According to AM05, Bi substituting for As in LiFeAs2O7 in C2 (1 in 6) has a net spin magnetisation per cell of 15 Bohr magnetons and a max. atomic spin moment ms of 3.923 Bohr magnetons. At the PBEsol level, Al2 Ga3 In1 Mn6 in #8 shows a density of states within about 0.4 eV of the Fermi energy of 0.558 states/eV per atom, a DOS spin polarization near EF of -35.37 %, a max. atomic spin moment ms of 2.501 Bohr magnetons and a mixing energy relative to Mn₃Ga₂Al and Mn₃In₂Al in the Cmmm structure of 21.18 meV atom⁻¹. At the r2SCAN+rVV10+SOC level, vanadium at the Nb position in Mo5 Nb4 in #139 (1/12 substitution) (remark: doubtful: it includes the strain energy of another functional's geometry) shows a substitution energy E_sub of 0.14 eV. According to HSE06, Al1 Ga1 Ru2 Ta2 in #38 has a volume per atom of 15.0 Å³/atom. According to N12, Ag6SiSO8 in I41/amd has a calculated bandgap of 0.00 eV. According to LDA, Nb at the Ta position (next to 6 Se) in Se7 Ta2 Te1 W2 in #6 (25% Nb doping) has a density of states within about 0.4 eV of the Fermi energy of 0.490 states/eV per atom. At the BLYP level, N4 Nb2 V1 Zr1 in #44 shows a density of states within about 0.2 eV of the Fermi energy of 0.433 states/eV per atom. At the r2SCAN+D3(BJ)-ATM level, a neutral Ru-on-Cu antisite in Ba3 Cu2 O9 Ru1 in #164 (30-atom cell, chemical potentials of the pure elements) (remark: doubtful: it includes the strain energy of another functional's geometry) shows an E_form of -3.24 eV. At the LDA level, Ba1 Pb6 Pt2 Sr1 in #38 shows a calculated bandgap of 0.00 eV. At the rigid-ion Morse (force field) level, quartz-type germanium dioxide shows a modulus of rigidity (Hill average) of 21.37 GPa, a Young's modulus E in the Hill approximation of 36.36 GPa, a C11 of 49.17 GPa, a C12 of -11.53 GPa, a C13 of -6.75 GPa and a C33 of 36.20 GPa. Experimentally, it has a C11 of 68.1 GPa (single crystal, Brillouin scattering), a C12 of 25.1 GPa (single crystal, Brillouin scattering), a C13 of 32 GPa (single crystal, Brillouin scattering) and a C33 of 118 GPa (single crystal, Brillouin scattering). Experimentally, GeO2 (amorphous) has a Young's modulus of 43 GPa. Experimentally, GeO2 (amorphous, vitreous) has a shear modulus of 18.1 GPa (298 K). According to PBEsol, Au2 Bi1 In1 in #51 has a density of states within about 0.4 eV of the Fermi energy of 0.397 states/eV per atom. At the r2SCAN level, Al substituting for Pt in CoPtNi2 in P4mm (1 in 8) shows an a-axis length of 2.588 angstrom, a length of lattice vector c of 7.089 angstrom, an average distance from the impurity site to the 12 nearest atoms of 2.600 angstrom and a relative variation of the volume per atom of -0.844 %.